Simulation summary

ordered AgGa1.75Al0.25 in Amm2, #38 by PET-OMat-S (machine-learned potential) -> formation energy from the elements 0.01 eV per atom
KBiSn2O6 in Pmm2, #25 by DFT-PBE -> formation energy from the elements -1.50 eV per atom
Al2SbPO8 in P222, #16 by DFT (LDA) (remark: doubtful: it includes the strain energy of another functional's geometry) -> formation energy from the elements -2.04 eV per atom
6R-calcium disilicide by SevenNet-0 (machine-learned potential) -> formation energy from the elements -0.39 eV per atom [observed: formation enthalpy -113.4 kJ/mol (6-layer polytype, powder, 298 K, Knudsen effusion mass spectrometry and microbalance)]
Al2BP3 in P3m1, #156 by DFT (LDA) -> formation energy from the elements -0.33 eV per atom
Ti2CoCu in P4/mmm, #123 by PET-OMat-S (machine-learned potential) -> formation energy from the elements -0.22 eV per atom
PbCuPF in P4/mmm, #123 by DFT-PBEsol -> formation energy from the elements -0.55 eV per atom
Zr3S2Se2Te2 in C2/m, #12 by r2SCAN+rVV10 (remark: doubtful: it includes the strain energy of another functional's geometry) -> formation energy from the elements -1.48 eV per atom
WTiMo2Te8 in Pmm2, #25 by rev-vdW-DF2 -> formation energy from the elements -0.27 eV per atom
YFe5 in P6/mmm by SevenNet-0 (machine-learned potential) -> formation energy from the elements -0.14 eV per atom
ordered BaZr0.5Ti0.5S3 in Pmm2, #25 by DFT (LDA) (remark: doubtful: it includes the strain energy of another functional's geometry) -> formation energy from the elements -2.01 eV per atom
tantala in Cmmm, #65 by SevenNet-0+D3(BJ) (machine-learned potential) -> formation energy from the elements -2.87 eV per atom [observed: Ta2O5 (β): formation enthalpy -489 kcal/mol, or -3.029 eV/atom (powder, 298.15 K, combustion bomb calorimetry)]
cristobalite-like boron phosphate by WC -> formation energy from the elements -2.34 eV per atom
Cd3Zn3C2Te2 in Cmm2 by DFT-PBE -> formation energy from the elements 0.44 eV per atom
ordered Cd0.5Zn0.5S in R-3m, #166 by DFT-PBE -> formation energy from the elements -0.48 eV per atom
barium orthostannate in Pnma, #62 by DFT-r2SCAN -> formation energy from the elements -2.46 eV per atom